formula	symmetry	method	result	observed
MgHSCl	P63mc, no. 186	HSE06	computed minimum direct band gap 4.82 eV	-
LiMgP	P42/mmc	r2SCANh	computed minimum direct band gap 2.28 eV; theoretical density 1.93 g/cm^3	-
HgLiO	R-3m, no. 166	HSE06	computed minimum direct band gap 2.06 eV	-
MoSb2O6	Fmm2, no. 42	HSE06	computed minimum direct band gap 3.14 eV	-
yttrium oxide bromide	Pmmn, no. 59	HSE06	computed minimum direct band gap 5.70 eV	-
Pb2BaF6	P-6, no. 174	HSEsol	computed minimum direct band gap 5.50 eV; theoretical density 7.79 g/cm^3	-
O'3-sodium nickel dioxide	-	HSE06+D3	computed minimum direct band gap 2.51 eV; theoretical density 5.01 g/cm^3	density 4.72 g/cm³ (monoclinic low-temperature form)
CdCaSrP2	Cmc21, no. 36	HSEsol	computed minimum direct band gap 1.84 eV; theoretical density 4.13 g/cm^3; signed distance to the hull of all other phases (positive above) -27 meV per atom	-
SnHfBa2O6	Fm-3m, no. 225	r2SCANh	computed minimum direct band gap 5.85 eV; theoretical density 7.80 g/cm^3; signed distance to the hull of all other phases (positive above) -8 meV per atom	-
Re2Hg3O8	P-1, no. 2	HSE06	computed minimum direct band gap 2.88 eV	-
elpasolite YbKCs2F6	-	HSE06	computed minimum direct band gap 6.82 eV	-
AlBaBO4	P21/c, no. 14	r2SCAN	computed minimum direct band gap 5.36 eV	-
MgVICl3	P2/m	r2SCAN+U	computed minimum direct band gap 2.22 eV	-
Mn2F5	C2/m, no. 12	r2SCAN+U	computed minimum direct band gap 1.09 eV	-
TlPbBr3	Cmcm	HSE06	computed minimum direct band gap 3.26 eV	-
pseudobrookite-type cobalt dititanate	-	r2SCAN+rVV10	computed minimum direct band gap 1.32 eV	-
NbMg2YO6	R3, no. 146	HSE06	computed minimum direct band gap 5.43 eV	-
Cd4MgS5	I-4, no. 82	HSEsol	computed minimum direct band gap 2.48 eV; theoretical density 4.37 g/cm^3; signed distance to the hull of all other phases (positive above) 14 meV per atom	-
RbLuHfO4	P21/m	HSE06	computed minimum direct band gap 5.33 eV; theoretical density 6.61 g/cm^3; signed distance to the hull of all other phases (positive above) 14 meV per atom	-
manganese(III) oxide hydroxide	Cm, no. 8	r2SCAN+U+rVV10	computed minimum direct band gap 1.73 eV	-
GdFeO3-type bismuth manganese trioxide	-	HSE06	computed minimum direct band gap 2.87 eV; theoretical density 8.53 g/cm^3	BiMnO3 (monoclinic distorted perovskite, C2/c): band gap 0.9 eV (powder, soft X-ray emission and absorption); BiMnO3 (perovskite): density 8.43 g/cm³ (from unit-cell volume)
MgO	I41md	r2SCAN+U	computed minimum direct band gap 4.37 eV	MgO (magnesia, Fm-3m): band gap 7.8 eV
Y2O5Te	P-1, no. 2	PBE	computed minimum direct band gap 3.28 eV	-
TaO2I	Cmcm	HSE06	computed minimum direct band gap 1.89 eV	-
K2PbC2O6	R-3m, no. 166	HSE06	computed minimum direct band gap 4.81 eV	-
ZnSn(BO3)2	R-3	HSE06	computed minimum direct band gap 5.58 eV; theoretical density 5.18 g/cm^3; signed distance to the hull of all other phases (positive above) 25 meV per atom	-
B2CN2	R3m, no. 160	HSE06	computed minimum direct band gap 5.79 eV	-
beta-InCl	Cmcm	PBE	computed minimum direct band gap 1.68 eV	-
Cs3Cd2F7	I4/mmm	HSE06	computed minimum direct band gap 6.83 eV	-
AlBN2	Pna21, no. 33	HSE06	computed minimum direct band gap 6.55 eV	-
BiRb4Br3	I41/acd, no. 142	HSE06	computed minimum direct band gap 1.26 eV	-
Ac2O2CN2	Cmce, no. 64	PBE	computed minimum direct band gap 3.89 eV	-